formula, symmetry, case, theory, remark, result, experiment
SnGe3Si3, Imm2, "neutral Sn vacancy (next to 2 Ge and 2 Si), 28-atom cell, from the pure elements", DFT (PBE), -, formation energy 2.4 eV, -
ordered InP0.5Sb0.5(11-20) surface, #160, 4.4 Å thick, revPBE+D3(BJ), -, conduction band minimum below the vacuum level 3.5 eV, -
hexagonal lanthanum chloride, -, -, r2SCAN+rVV10, -, calculated largest energy gap near the Fermi level 4.351 eV; calculated HOMO-LUMO energy gap ΔE_HL 4.351 eV, "optical gap = 6.53 eV (10 K, luminescence excitation spectrum)"
AuSn2(111) surface, #225, 7.7 Å thick, revPBE, doubtful: it includes the strain energy of another functional's geometry, specific surface energy 0.2 J/m2, -
Zr2SiGe, Pmn21, "(100) surface, 11.5 Å film", r2SCAN+D3(BJ), -, specific surface energy 2.0 J/m2, -
ordered Ga0.8Al0.2Sb(11-20) surface, #160, 8.8 Å thick, r2SCAN+D3(BJ), doubtful: it includes the strain energy of another functional's geometry, specific surface energy 0.7 J/m2, -
CdHgZnTe3, Imm2, "(100) surface, 4.5 Å film", PET-OMAD-S+D3(BJ) (machine-learned potential), -, specific surface energy 0.4 J/m2, -
orthorhombic zinc silicon nitride(100) surface, #33, 13.1 Å thick, PET-OMat-S (machine-learned potential), -, specific surface energy 1.9 J/m2, -
ordered Ge0.4Si0.6, #12, -, DFT (PBEsol), -, average volume per atom 21 Å^3/atom, -
WV2MoO10, P-4, "sheet, 1 layer", vdW-DF-C09, doubtful: it includes the strain energy of another functional's geometry, formation energy from the elements -2.2 eV per atom, -
CuNi(110) surface, #221, 8.0 Å thick, MACE-MPA-0 (machine-learned potential), -, specific surface energy 1.5 J/m2, -
GeLu2O7Si, #8, -, DFT (PBEsol), -, electron effective mass m* 0.43 m₀, -